lanthanum tetraboride (LaB₄) in P4/mbm
functional: HSEsol
formation enthalpy: -0.63 eV atom⁻¹

pentaniobium trisilicide (Nb₅Si₃) in I4/mcm
functional: HSE06+D3
formation enthalpy: -0.90 eV atom⁻¹
observed: formation enthalpy = -108 kcal/mol (298 K)

orpiment (arsenic trisulfide) in P2₁/c
functional: BLYP
formation enthalpy: -0.14 eV atom⁻¹
observed: formation enthalpy = -96.2 kJ/mol (orpiment, 298.15 K)

Yb2Ti2O7 in Fd-3m
functional: HSE06, corrected for spin-orbit coupling
formation enthalpy: -3.36 eV atom⁻¹

AlB2-type scandium diboride
functional: LAK
formation enthalpy: -0.86 eV atom⁻¹
observed: formation enthalpy = -63.3 kcal/mol (298 K)

InRbS₂ in C2/c
functional: DFT (PBE)
formation enthalpy: -0.96 eV atom⁻¹

niobium pentabromide (NbBr₅) in P1̄
functional: B3LYP
remark: it relaxed far from the starting structure
formation enthalpy: -1.06 eV atom⁻¹
observed: NbBr5 (phase not stated): formation enthalpy = -133 kcal/mol (298 K)

B₃Ba₅FO₉ in Pnma
functional: DFT (PBE)
formation enthalpy: -2.90 eV atom⁻¹

GdPd in Cmcm
functional: HSE06+D3
formation enthalpy: -0.93 eV atom⁻¹
observed: formation enthalpy = -165.2 kJ/mol (powder, direct synthesis calorimetry)

beryllium hexaaluminate (BeAl₆O₁₀) in P2₁/c
functional: r2SCANh
formation enthalpy: -3.30 eV atom⁻¹
observed: BeAl6O10 (phase not stated): formation enthalpy = -1344.9 kcal/mol (298 K)

yttrium disilicide (YSi₂) in P6/mmm
functional: vdW-DF-cx
formation enthalpy: -0.60 eV atom⁻¹

B2 RuGa in Pm-3m
functional: AM05
formation enthalpy: -0.32 eV atom⁻¹
observed: formation enthalpy = -70.8 kJ/mol (give or take 0.024, by direct synthesis calorimetry)

C15 LaRu₂
functional: optB86b-vdW
formation enthalpy: -0.10 eV atom⁻¹

paraelectric SbSI in Pnma
functional: vdW-DF3-opt2
formation enthalpy: -0.36 eV atom⁻¹
observed: SbSI (phase not stated): formation enthalpy = -25.4 kcal/mol (vapour pressure measurement)

Ru₃Sn₇ in Im3̄m
functional: SCAN
formation enthalpy: -0.20 eV atom⁻¹

K3Cr2P3S12 in P21/c
functional: DFT (PBEsol)
formation enthalpy: -0.72 eV atom⁻¹

AuITe in P2₁/c
functional: DFT (PBE)
formation enthalpy: -0.14 eV atom⁻¹

double perovskite barium nickel tungstate
functional: BEEF-vdW
formation enthalpy: -2.35 eV atom⁻¹

ZnIn2Te4 in I-4
functional: revPBE
formation enthalpy: -0.41 eV atom⁻¹

monoclinic lead chromate
functional: vdW-DF-cx
formation enthalpy: -1.74 eV atom⁻¹
observed: formation enthalpy = -930.9 kJ/mol (298.15 K)

B20 CoSi in P213
functional: DFT-LDA
formation enthalpy: -0.77 eV atom⁻¹
observed: formation enthalpy = -24 kcal/mol (FeSi type)

alpha-calcium fluoride
functional: SCAN
formation enthalpy: -4.27 eV atom⁻¹
observed: formation enthalpy = -290.3 kcal/mol

magnesium oxide (MgO) in Fm3̄m
functional: HSEsol
formation enthalpy: -2.89 eV atom⁻¹
observed: formation enthalpy = -601.6 kJ/mol

Ca4GdO(BO3)3 in Cm
functional: B3LYP
formation enthalpy: -3.27 eV atom⁻¹

Cs2SnI6 in Fm-3m
functional: DFT (PBE)
formation enthalpy: -0.92 eV atom⁻¹

zero-dimensional perovskite Cs4PbBr6 in R-3c
functional: revPBE
formation enthalpy: -1.59 eV atom⁻¹

chromium(III) fluoride (CrF₃) in R3̄c
functional: r2SCAN+D3
remark: D3 may have made this false
formation enthalpy: -3.12 eV atom⁻¹
observed: formation enthalpy = -277 kcal/mol (298 K)

CeP₂S₇Tl₂ in P2₁/c
functional: RPBE
remark: it relaxed far from the starting structure
formation enthalpy: -0.75 eV atom⁻¹

B33 NiZr
functional: r2SCANh
formation enthalpy: -0.46 eV atom⁻¹
observed: formation enthalpy = -101 kJ/mol, or -0.5234 eV/atom (298 K, direct synthesis calorimetry)

gold monoselenide (AuSe) in C2/m
functional: revTPSS
formation enthalpy: 0.04 eV atom⁻¹
observed: formation enthalpy = -9.008 kJ/mol, or -0.04668 eV/atom

Gd₃Ga₅O₁₂ garnet
functional: BLYP
formation enthalpy: -2.55 eV atom⁻¹

SrBi2O6 in P-31m
functional: r2SCAN+D4
formation enthalpy: -1.54 eV atom⁻¹